First-principles data

- CaPtSi$_{2}$ (No. 194): MACE-MPA-0 (machine-learned potential) (remark: without LO-TO splitting) top optical phonon 300 cm⁻¹
- Nb3V2Cr (Cmmm): HSEsol (remark: without LO-TO splitting) top optical phonon 288 cm⁻¹
- Mg4ZnCu3 (P4/mmm): PET-MAD-S 1.6 (machine-learned potential) (remark: without LO-TO splitting) top optical phonon 288 cm⁻¹
- GeBi$_{2}$S$_{4}$ (No. 166): r2SCAN+rVV10 (remark: without LO-TO splitting) top optical phonon 277 cm⁻¹
- AgSnF$_{6}$ (No. 2): GGA-PBEsol (remark: without LO-TO splitting) top optical phonon 580 cm⁻¹
- BaSrO4 (Cmmm), -1% biaxial strain in the (100) plane: DFT-LDA (remark: without LO-TO splitting) top optical phonon 966 cm⁻¹
- K$_{2}$CaMgAs$_{2}$ (No. 115): r2SCAN meta-GGA (remark: without LO-TO splitting) top optical phonon 260 cm⁻¹
- V$_{2}$WNb$_{2}$ (No. 166): SevenNet-l3i5 (machine-learned potential) (remark: without LO-TO splitting) top optical phonon 223 cm⁻¹
- BaAgZn$_{2}$Ga (No. 44), at 3 GPa: r2SCAN meta-GGA (remark: without LO-TO splitting) top optical phonon 187 cm⁻¹
- InAl3P3Bi (P3m1): r2SCAN meta-GGA (remark: without LO-TO splitting) top optical phonon 439 cm⁻¹
- MoTlOCl$_{4}$ (No. 5), +1.5% biaxial strain in the (100) plane, other dimensions held: rVV10 (remark: without LO-TO splitting) top optical phonon 853 cm⁻¹
- GaAl$_{3}$PAs$_{3}$ (No. 38): GGA-PBEsol (remark: without LO-TO splitting) top optical phonon 405 cm⁻¹
- ordered Mg$_{0.25}$Zn$_{0.75}$S (No. 160): PET-MAD-S 1.6 (machine-learned potential) (remark: without LO-TO splitting) top optical phonon 393 cm⁻¹
- YFe2GeSi (I4mm), +1.5% biaxial strain in the (001) plane, other dimensions held: MACE-MPA-0 (machine-learned potential) (remark: without LO-TO splitting) top optical phonon 316 cm⁻¹
- ScPt$_{2}$Si$_{2}$ (No. 139), on the lattice of ScNi2Si2: HISS (remark: without LO-TO splitting) top optical phonon 776 cm⁻¹
- gallium arsenide, +3.6% uniaxial strain along [111], other dimensions held: Tersoff (force field) (remark: without LO-TO splitting) top optical phonon 334 cm⁻¹ [expt.: unstrained GaAs (F-43m): highest zone-centre phonon 269 cm⁻¹ (far-infrared ellipsometry)]
- CaAgInSi2 (I-4m2): r2SCAN meta-GGA (remark: without LO-TO splitting) top optical phonon 456 cm⁻¹
- Zn$_{2}$SnSiN$_{4}$ (No. 82), -1% biaxial strain in the (001) plane: GGA-PBEsol (remark: without LO-TO splitting) top optical phonon 785 cm⁻¹
- Hg$_{3}$In$_{3}$As$_{2}$PSe$_{3}$ (No. 8), +1.5% biaxial strain in the (010) plane: PET-MAD-S 1.6 (machine-learned potential) (remark: without LO-TO splitting) top optical phonon 305 cm⁻¹
- Cs2MgTiTe4 (I-42m): GGA-PBEsol (remark: without LO-TO splitting) top optical phonon 286 cm⁻¹
- ZrNbSe$_{4}$ (No. 10): rVV10 (remark: without LO-TO splitting) top optical phonon 262 cm⁻¹
- Sr$_{3}$Sb$_{2}$O$_{8}$ (No. 166): r2SCAN meta-GGA (remark: without LO-TO splitting) top optical phonon 815 cm⁻¹
- rhombohedral BiFeO3 (R3c): MACE-MPA-0 (machine-learned potential) (remark: without LO-TO splitting) top optical phonon 558 cm⁻¹ [expt.: highest zone-centre phonon 598.84 cm⁻¹ (R3c, E mode, highest Raman-active mode)]
- PbGe9 (R3m): GGA-PBEsol (remark: without LO-TO splitting) top optical phonon 275 cm⁻¹